Computed values

BiInNi₂ [P4mm] (at 4 GPa) was studied in DFT (PBE), where its density of states within about 0.2 eV of the Fermi level equals 0.443 states/eV per atom and its mean Fermi velocity equals 4.976 10⁵ m/s.

ordered AlTe₀.₅Se₀.₂₅S₀.₂₅ [P3m1] was studied in r2SCAN+D3(BJ), where its calculated band gap equals 1.20 eV.

Within DFT (PBEsol), nickeline (NiAs) [P63/mmc] (at 10 GPa) is found to have a density of states within about 0.2 eV of the Fermi level of 0.492 states/eV per atom, a mean Fermi velocity of 6.166 10⁵ m/s and a melting point of 1288 K. Measurements on NiAs (P63/mmc) at ambient pressure find a melting point of 1237 K.

Au3Si [Fm-3m] was studied in TPSS, where its energy of formation equals 0.16 eV per atom.

NiGe [P6₃/mmc] was studied in PET-OMat-S (machine-learned potential), where its volume equals 14.1 Å³ per atom. In the lab, NiGe (Pnma) shows a volume of 13.40 Å³/atom (diffraction).

ordered Zn₀.₅Cd₀.₅Se₀.₅Te₀.₅ [Pmm2] (-2% uniaxial strain along [010]) was studied in PBE+D3(BJ), where its hole mass (harmonic mean over directions) equals 0.177 m_e.

Within WC, Si₆O [P3̄1c] (on the lattice of Ge6O) is found to have a density of states within about 0.4 eV of the Fermi level of 0.438 states/eV per atom.

Within PET-OMAD-S (machine-learned potential), HgCs₂GeCl₆ [Amm2] (+0.75% uniaxial strain along [001]) is found to have an energy relative to the unstrained cell of 0.124 meV/atom and a uniaxial stress, positive in tension of 0.174 GPa.

Within DFT-LDA, TiIn₂CoN₄ [P6̄m2] is found to have a density of states within about 0.2 eV of the Fermi level of 0.302 states/eV per atom, a spin polarisation near the Fermi level of -59.19 % and a largest spin moment on one atom of 1.865 μB.

RuFe2Pt [P4/mmm] (-1.6% uniaxial strain along [110]) was studied in DFT (PBEsol), where its density of states within about 0.4 eV of the Fermi level equals 1.083 states/eV per atom, its largest spin moment on one atom equals 2.444 μB, its energy relative to the unstrained cell equals 3.360 meV/atom and its uniaxial stress, positive in tension equals -5.048 GPa.

Sn₄PdAu₃ [P3̄m1] was studied in MACE-MPA-0 (machine-learned potential), where its shear modulus (Hill average) equals 18.45 GPa, its Young's modulus (Hill average) equals 51.31 GPa, its elastic constant C11 equals 97.64 GPa, its elastic constant C12 equals 75.00 GPa, its elastic constant C13 equals 56.26 GPa and its elastic constant C33 equals 132.1 GPa.

TiSiO4 [P63] (at 12 GPa) was studied in DFT (PBE), where its lattice constant a equals 4.774 Å, its lattice constant c equals 9.085 Å, its density equals 2.592 g/cm³, its mean distance to the nearest neighbour equals 1.636 Å and its mean distance from the Ti site to its 4 nearest neighbours equals 1.787 Å.